{"compound": "Sn2TiTe6", "space_group": "#164", "method": "rVV10", "volume per atom [Å³/atom]": 31}
{"compound": "In2Ga6Se7S", "space_group": "#156", "method": "HSE06+D3(BJ)", "computed bandgap energy [eV]": 1.6}
{"compound": "CdO", "space_group": "R3m", "method": "sX-LDA", "computed bandgap energy [eV]": 1.0, "measured": "CdO (Fm-3m): optical gap 2.5 eV (direct)"}
{"compound": "Ni9In2Sb", "space_group": "#164", "method": "GGA-PBEsol", "volume per atom [Å³/atom]": 12}
{"compound": "rock-salt InN", "space_group": "Fm-3m", "method": "PET-OMAD-S (machine-learned potential)", "modulus of rigidity (Hill average) [GPa]": 99.70, "Hill Young's modulus EH [GPa]": 250.7, "C11 [GPa]": 270.6, "C12 [GPa]": 122.7, "C44 [GPa]": 121.8, "max. Γ phonon freq. (computed cell) [1/cm]": 489.8}
{"compound": "Ta4Nb4MnFe", "space_group": "#65", "system": "+2.4% [010] uniaxial strain", "method": "r2SCAN+SOC", "remark": "doubtful", "strain energy per atom [meV atom⁻¹]": 6.979}
{"compound": "SnPtS2SeTe", "space_group": "#8", "method": "rVV10", "mean density of states in a window of roughly ±0.4 eV centred on EF [states/eV per atom]": 0.147, "max. Γ phonon freq. (computed cell) [1/cm]": 270.9, "energy of mixing ΔE_mix (reference states: Pt2S2SeTe and Sn2S2SeTe, both in space group Cm) [meV atom⁻¹]": -40.33}
{"compound": "Ti2Si3C5", "space_group": "#119", "method": "HSE06", "computed bandgap energy [eV]": 1.1}
{"compound": "Ga5N2PSbAs", "space_group": "#8", "method": "GGA-PBEsol", "lowest Γ-point phonon frequency excluding acoustic modes (imaginary reported as negative) [1/cm]": 53.00}
{"compound": "In2PBi", "space_group": "#122", "method": "r²SCAN", "volume per atom [Å³/atom]": 31}
{"compound": "B19 TiPd", "method": "LDA", "volume per atom [Å³/atom]": 15, "measured": "TiPd (Pm-3m): volume 16.08 Å³/atom (diffraction)"}
{"compound": "V6RuMo", "space_group": "#38", "method": "GGA-PBEsol", "lowest Γ-point phonon frequency excluding acoustic modes (imaginary reported as negative) [1/cm]": 197.9, "electron-phonon coupling parameter": 0.477, "electron mean free path (EMFP) at 300 K [nm]": 5.322}
{"compound": "PdCu4Sn", "space_group": "#216", "method": "HSE06", "remark": "without LO-TO splitting", "ω_max(Γ) [1/cm]": 316}
{"compound": "CsKPb2O3", "space_group": "#5", "method": "r²SCAN", "static dielectric constant": 10}
{"compound": "Al5P3AsSb", "space_group": "R3m", "system": "on the lattice of Ga5P3AsSb", "method": "r²SCAN", "⟨dNN⟩ [Å]": 2.403, "average nearest-neighbor distance at the 4-coordinate Al site [Å]": 2.442}
{"compound": "Po3TeSe8", "space_group": "P2/m", "method": "r2SCAN+D3(BJ)", "volume per atom [Å³/atom]": 29}